| Formula | Space group | Case | Method | Remark | Result | experiment |
|---|---|---|---|---|---|---|
| low-temperature argyrodite Ag8SnSe6 | - | under +5.4% shear between [010] and [001] | DFT-PBEsol | doubtful: the gap is so narrow that the bands may be crossed or inverted | calculated E_gap 0.05 eV | unstrained Ag8SnSe6 (Pmn21): band gap = 0.83 eV (optical absorption edge) |
| MgScGaO4 | R3m | +3% uniaxial strain parallel to [0001] | DFT (LDA) | - | electron band mass 0.40 m0 | - |
| tetragonal scheelite BVO | I4_1/a | I41/a symmetry prior to optimization | AM05 | - | calculated E_gap 2.19 eV | - |
| Zn4HfSiO8 | I-4 | - | MACE-MPA-0 (machine-learned potential) | without LO-TO splitting | highest-frequency Γ mode without LO–TO splitting 792 cm^-1 | - |
| Hf2TiMoSi4 | Pm | - | DFT-r2SCAN | - | average volume per atom 15.6 A^3/atom | - |
| KTlI2 | P-3m1 | - | DFT-PBEsol | - | calculated E_gap 2.79 eV | - |
| Na3V6N11 | P4bm | -3% uniaxial deformation along [100], cell otherwise fixed | DFT-PBEsol | - | electron band mass 1.67 m0 | - |
| Mo2S3Te | Imm2 | +1.6% uniaxial strain along [100], other dimensions held | DFT (LDA) | - | electron band mass 0.60 m0 | - |
| In3Au3GaSb | R3m | - | DFT-PBEsol | doubtful: it relaxed to a cell whose proportions differ from the given one's by over 8% | density of electronic states g(E) within roughly 0.2 eV on either side of the Fermi level 0.411 states/eV per atom | - |
| LaYAl2O6 | I-42m | +2.4% biaxial strain in the (001) plane, other dimensions held | HSE06@PBE | - | calculated smallest direct gap 5.547 eV | - |
| SnSiO4 | P-42_1m | - | DFT-PBE | - | calculated smallest direct gap 2.080 eV | - |
| hexagonal WC | P-6m2 | +2.4% shear strain between [1-100] and [11-20] | DFT-r2SCAN | - | softest optical mode frequency at q = 0 (negative if unstable) 568.1 cm^-1 | - |
| DyMn2CP | Cmcm | - | DFT-PBE | - | cell length a 3.641 angstrom; cell length b 10.42 angstrom; unit cell dimension c 6.880 angstrom | - |
| CuNi3O4 | Fmmm | - | rev-vdW-DF2 | - | average volume per atom 9.2 A^3/atom | - |
| tungsten trifluoride (WF3) | R-3c | - | DFT-PBEsol | - | average volume per atom 15.8 A^3/atom | - |
| Pt3Zn5 | Pmm2 | - | optB88-vdW | - | density of electronic states g(E) within roughly 0.2 eV on either side of the Fermi level 0.327 states/eV per atom | - |